Simulation summary

With r²SCAN, we obtain for tetragonal Ca2O20PoSi8 (No. 97) a cell volume per atom of 13.1 Å^3/atom.
Calculations on tetragonal intermetallic MgTi2Ni3 (No. 123) with r²SCAN yield a cell volume per atom of 13.8 Å^3/atom.
Calculations on rhombohedral CaRh2RuO6 (calcium rhodium ruthenium oxide) (No. 146) with r²SCAN yield a cell volume per atom of 11.4 Å^3/atom.
Calculations on K2SnP2 (Ibam) with r2SCAN+rVV10 yield a cell volume per atom of 30.9 Å^3/atom.
With r2SCAN+rVV10, we obtain for trigonal Ba3PoSe2 (No. 164) a cell volume per atom of 39.0 Å^3/atom.
With r²SCAN, we obtain for orthorhombic CaNiNb2N4 (calcium nickel niobium nitride) (No. 63) a cell volume per atom of 11.1 Å^3/atom.
With r2SCAN+U, we obtain for orthorhombic FeV2O5 (iron vanadium oxide) (No. 63) a cell volume per atom of 11.2 Å^3/atom.
With r²SCAN, we obtain for orthorhombic NSeTi3 (No. 63) a cell volume per atom of 13.4 Å^3/atom.
With r2SCAN+U, we obtain for orthorhombic Cu2MnCl4 (copper manganese chloride) (No. 65) a cell volume per atom of 20.5 Å^3/atom.
Calculations on orthorhombic Li5MnN4 (lithium manganese nitride) (No. 59) with r²SCAN yield a cell volume per atom of 9.8 Å^3/atom.
Calculations on La2Rh3PdSn4 (P-4m2) with r²SCAN yield a cell volume per atom of 22.1 Å^3/atom.
With r²SCAN, we obtain for tetragonal Cu2FeS4Si (No. 121) a cell volume per atom of 17.8 Å^3/atom.
Calculations on YNi2Ge (R-3m) with r²SCAN yield a cell volume per atom of 16.5 Å^3/atom.
Calculations on triclinic I2O8RbV (No. 2) with r²SCAN yield a cell volume per atom of 16.4 Å^3/atom.
With r2SCAN+U, we obtain for cubic RbMg4Mn6O15 (rubidium magnesium manganese oxide) (No. 229) a cell volume per atom of 11.0 Å^3/atom.
With r²SCAN, we obtain for Y2CoPt4Ga3 (P-4m2) a cell volume per atom of 18.0 Å^3/atom.
Calculations on BeInAlSe4 (I-4) with r²SCAN yield a cell volume per atom of 24.1 Å^3/atom.
In experiments on TaSe2 (P63/mmc), the volume is 21.75 Å³/atom (diffraction). With r2SCAN+rVV10, we obtain for Star-of-David 1T-tantalum(IV) selenide (No. 2) a cell volume per atom of 22.4 Å^3/atom.
Calculations on tetragonal Ba2PdPt3Ge4 (barium palladium platinum germanide) (No. 115) with r²SCAN yield a cell volume per atom of 20.9 Å^3/atom.
In the lab, LaOS (Cmce) shows a volume of 19.43 Å³/atom (diffraction). Calculations on tetragonal LaOS (No. 139) with r²SCAN yield a cell volume per atom of 20.6 Å^3/atom.
Calculations on CsNa2CuO2 (Pnnm) with r²SCAN yield a cell volume per atom of 18.9 Å^3/atom.
With r²SCAN, we obtain for tetragonal CaGeSe2 (No. 123) a cell volume per atom of 24.4 Å^3/atom.
With r²SCAN, we obtain for rhombohedral N12Rb7Se (No. 148) a cell volume per atom of 21.8 Å^3/atom.
Calculations on Sr2Pt4AgGa3 (P-4m2) with r²SCAN yield a cell volume per atom of 19.9 Å^3/atom.
With r2SCAN+rVV10, we obtain for orthorhombic ZnTlSb (zinc thallium antimonide) (No. 62) a cell volume per atom of 25.3 Å^3/atom.
Calculations on monoclinic C10H12N2O5S (No. 4) with r2SCAN+rVV10 yield a cell volume per atom of 9.5 Å^3/atom.
Calculations on tetragonal intermetallic Rh2InGa (No. 123) with r²SCAN yield a cell volume per atom of 15.0 Å^3/atom.
Calculations on tetragonal Ge3La2Ni4Sb (No. 115) with r²SCAN yield a cell volume per atom of 17.9 Å^3/atom.
Calculations on trigonal LiCu5Br6 (lithium copper bromide) (No. 156) with r2SCAN+rVV10 yield a cell volume per atom of 22.0 Å^3/atom.
Calculations on cubic La4Rh7P6 (lanthanum rhodium phosphide) (No. 229) with r²SCAN yield a cell volume per atom of 17.8 Å^3/atom.
Calculations on tetragonal intermetallic Ti3TaIn2 (No. 123) with r²SCAN yield a cell volume per atom of 18.6 Å^3/atom.
Calculations on Zr2RhIr3Si4 (P-4m2) with r²SCAN yield a cell volume per atom of 15.7 Å^3/atom.